DFT results

At the GFN1-xTB (tight binding) level, SnGeSi4N8 (space group Pm) (+1.6% biaxial strain in the (001) plane) shows a cell volume per atom of 12.0 Å^3/atom.
According to DFT-PBEsol, VHfN2 (space group P-6m2) has a ΔE_f of -1.46 eV/atom.
Measurements on unstrained TiPbO3 (tetragonal perovskite, P4mm) find a highest zone-centre phonon of 626.8 cm⁻¹ (ceramic, 300 K, unpolarised Raman). At the SevenNet-l3i5+D3(BJ) (machine-learned potential) level, macedonite (TiPbO3) (same cell size and shape as BaTiO3) (remark: without LO-TO splitting) shows a highest Γ-point phonon frequency of 618 1/cm.
According to BLYP, AlCo2Ir (space group P4/mmm) has a calculated bandgap of 0.00 eV.
According to rigid-ion Morse (force field), cubic TiCaO3 (at p = 8 GPa) has a lowest zone-center optical phonon frequency (negative if imaginary) of 157.1 1/cm.
According to DFT (LDA), ordered VW0.5Mo0.5S4 (space group Pmm2) (biaxially strained by +0.75% in the (010) plane) has an energy difference ΔE with respect to the unstrained lattice of 1.439 meV atom⁻¹ and a direction-averaged in-plane stress σ_ip (positive for tension) of 1.944 GPa.
At the DFT-PBEsol level, Al2TaTi5C4 (space group P3m1) (biaxially strained by +1.2% in the (0001) plane) shows a cell volume per atom of 12.7 Å^3/atom.
According to DFT-PBE, Pt3FeMn2 (space group Cmmm) (same cell size and shape as Mn2FeNi3) has a density of states N(E) averaged over approximately E_F ± 0.2 eV of 1.076 states/eV per atom.